DFT results

According to DFT (LDA), Pb4Te3Se (space group Pm-3m) has a volume per atom of 30.9 A^3/atom. Measurements on GaInO3 (P63/mmc) find a volume of 11.42 Å³/atom (diffraction). At the MACE-MPA-0 (machine-learned potential) level, GaInO3 (space group R-3) shows a volume per atom of 11.5 A^3/atom. According to DFT (r2SCAN), ThAl3 (space group P63/mmc) has a volume per atom of 21.2 A^3/atom. At the MACE-MPA-0 (machine-learned potential) level, AgCuIn2S4 (space group I-4) shows a volume per atom of 23.6 A^3/atom.